hcp gold [P6₃/mmc, No. 194], +1.6% (112̄0) biaxial strain by PBEsol+SOC → density of states within about 0.2 eV of the Fermi level 0.334 states/eV per atom, mean Fermi velocity 11.50 10⁵ m/s
sodium hydride [Fm3̄m, No. 225], -1.2% [001] uniaxial strain by PBE+D3(BJ) (remark: without LO-TO splitting) → highest zone-center phonon frequency 610 cm-1; vs expt.: unstrained NaH (Fm-3m): highest zone-centre phonon = 500.3 cm⁻¹ (powder, zone-centre TO phonon)